DFT results

HISS predicts that LaCuO3(001) surface (P21/c) (12.5 Å thick film) has a calculated band gap of 3.31 eV.
HSE12 gives the (010) surface of Sn5BiSe6 (C2/m) (12.4 Å film) a calculated band gap of 0.00 eV.
vdW-DF2 gives FeCu8 (I4/mmm) (remark: not the ground state) a calculated band gap of 0.00 eV.
HSE12 gives a two-dimensional (2D) nanosheet of InGaSe3 (P21/m) (4-layer-thick film) a calculated band gap of 2.06 eV.
optB88-vdW gives YIrGe (Pnma) a calculated band gap of 0.00 eV.
DFT-r2SCAN predicts that La3CuO6 (P2/m) has a calculated band gap of 1.13 eV.
DFT-HSE06 gives RaPo3 (P4/mbm) (remark: doubtful: the k-points may have missed a band edge, or a crossing of bands) a calculated band gap of 1.16 eV.
GAM predicts that the (001) surface of CaLaSi2 (Cmcm) (16.4 Å film) has a calculated band gap of 0.00 eV.
MS0 predicts that CaPtAl(100) surface (P4/nmm) (8.4 Å thick film) has a calculated band gap of 0.00 eV.
DFT-PBEsol predicts that Fe4CoPt2Ni(110) surface (P4mm) (5.7 Å thick film) has a calculated band gap of 0.00 eV.
N12-SX gives Be3N2(10-10) surface (P63/mmc) (4.9 Å thick film) a calculated band gap of 3.99 eV. When Be3N2 (Ia-3) is measured, the band gap is 3.8 eV (film, ellipsometry).
DFT-HSE06 gives a (11-20) surface slab of W2Al (~13 Å slab cut parallel to the {110} planes of the cubic parent structure) a calculated band gap of 0.00 eV.
DFT-HSE06 predicts that CuAlSeTe(010) surface (Cc) (4.1 Å thick film) has a calculated band gap of 3.32 eV.
DFT-HSE06 gives Ba2Sr2SnS5 (Cm) a calculated band gap of 2.32 eV.
HISS gives CuZn3Ga(010) surface (Cmcm) (23.0 Å thick film) a calculated band gap of 0.00 eV.
DFT-HSE06 gives In4Sn4Bi3Sb (P-43m) a calculated band gap of 0.00 eV.
DFT-r2SCAN gives Ag5BiTe6 (C2/m) a calculated band gap of 0.00 eV.
r²SCAN+rVV10 gives Sc3ZnAl2(110) surface (P4/mmm) (4.6 Å thick film) a calculated band gap of 0.00 eV.
r²SCAN+D3(BJ)-ATM+SOC gives Mg4Ag3Sn (R-3m) a calculated band gap of 0.00 eV.
HSE06+D3(BJ) predicts that SnPt2STe2Se3 (Cm) has a calculated band gap of 0.52 eV.
DFT-r2SCAN gives RhNi4(110) surface (I4/mmm) (7.2 Å thick film) a calculated band gap of 0.00 eV.
DD-RSH-CAM gives PbAl2SnO6 (Amm2) a calculated band gap of 3.06 eV.
DFT-PBEsol gives Hf5Pd (P2/m) a calculated band gap of 0.00 eV.
HSE06+D3(BJ) gives Tl3AlGa2Se4Te2 (Cm) a calculated band gap of 0.31 eV.
DFT-r2SCAN gives VSn2TaTe5Se3 (Pm) a calculated band gap of 0.00 eV.
DFT-HSE06 predicts that Rh4Co(110) surface (I4/m) (8.3 Å thick film) has a calculated band gap of 0.00 eV.
HSE12s gives double perovskite Y2CoMnO6(010) surface (8.3 Å thick film) a calculated band gap of 0.00 eV.
HLE17 gives the (311) surface of Cr (Im-3m) (11.5 Å film) a calculated band gap of 0.00 eV. When bulk Cr (bcc, Im-3m) is measured, the band gap is 0 eV (a metal, no gap).
HISS predicts that In2GaAlTe4(100) surface (C2) (17.6 Å thick film) has a calculated band gap of 1.41 eV.
DFT-HSE06 gives CdCo2F6(10-10) surface (P-31m) (4.5 Å thick film) a calculated band gap of 4.12 eV.
revPBE0 predicts that Ca2MgHg3O6 (C2/m) has a calculated band gap of 4.51 eV.
DFT-HSE06 gives SrIrNiSb2(100) surface (P4/nmm) (6.8 Å thick film) a calculated band gap of 0.00 eV.